Computed values

D022 niobium trialuminide (I4/mmm); DFT (PBEsol); D(E) averaged from about 0.4 eV below to about 0.4 eV above E$_{F}$: 0.179 states/eV per atom
La$_{6}$MoS$_{12}$ (R$\bar{3}$); PET-OMAD-S (machine-learned potential); C44: 10.34 GPa; VRH Poisson's ratio: 0.354; longitudinal acoustic velocity (polycrystalline average): 3.480 km s⁻¹; transverse elastic wave velocity in the polycrystal: 1.653 km s⁻¹; elastic-constant Debye temperature T$_{D}$: 188.3 K
gallium monosulfide (GaS) (R$\bar{3}$m), strained +2.25% in shear between [11$\bar{2}$0] and [0001]; PBEsol+D3(BJ); strain energy per atom: 0.512 meV/atom; shearing stress: 0.350 GPa
AlB$_{2}$P$_{2}$As (Imm2), under 7.5 GPa; rSCAN; volume per atom: 14 A^3/atom
MgCd2ZnO4 (P3m1); DFT-LDA; volume per atom: 14 A^3/atom
Au$_{2}$CdSiSe$_{2}$Te$_{2}$ (Fmm2); MS2 (remark: doubtful: it includes the strain energy of another functional's geometry); formation energy from the elements: -0.1 eV per atom
Ra2LaMoO6 (Fm-3m); DFT (PBEsol); formation energy from the elements: -2.7 eV per atom
K$_{2}$HfCl$_{4}$Br$_{2}$ (I4/m), in the Rb$_{2}$HfCl$_{4}$Br$_{2}$ lattice; TM; computed E$_{g}$^dir: 3.784 eV
Al5AsSb4 (I-4m2); PET-OMAD-S (machine-learned potential); formation energy from the elements: -0.2 eV per atom
LiFeF$_{4}$ (Cmmm), +0.8% [100] uniaxial strain; r2SCAN+rVV10; magnetic moment per atom: 0.0 μB per atom
CsNa2SbSe3S (Cm); SOGGA11; average ε$_{∞}$: 3.750; isotropically averaged refractive index n(λ → ∞): 1.937
HfZr$_{5}$Rh$_{4}$Cu$_{2}$ (I4mm); r2SCAN+rVV10; formation energy from the elements: -0.6 eV per atom
WC-type niobium mononitride (P$\bar{6}$m2); DFT (PBEsol); D(E) averaged from about 0.2 eV below to about 0.2 eV above E$_{F}$: 0.125 states/eV per atom; shear modulus (VRH average): 228.9 GPa; VRH-averaged elastic modulus E: 560.5 GPa; C11: 605.4 GPa; C12: 221.3 GPa; C13: 148.5 GPa [expt.: NbN (hexagonal epsilon-NbN, P63/mmc): shear modulus 200.5 GPa (ceramic, 300 K, ultrasonic interferometry); NbN (ε, hexagonal, P63/mmc): Young's modulus 480 GPa]
Zr3IrRh2Zn3 (P-62m); DFT (PBEsol); volume per atom: 16 A^3/atom
YSeF (P63mc); DSH; computed VBM–CBM gap: 4.3 eV
Ba$_{2}$ScAsO$_{6}$ (Fm$\bar{3}$m); DFT-LDA (remark: doubtful: it includes the strain energy of another functional's geometry); formation energy from the elements: -2.9 eV per atom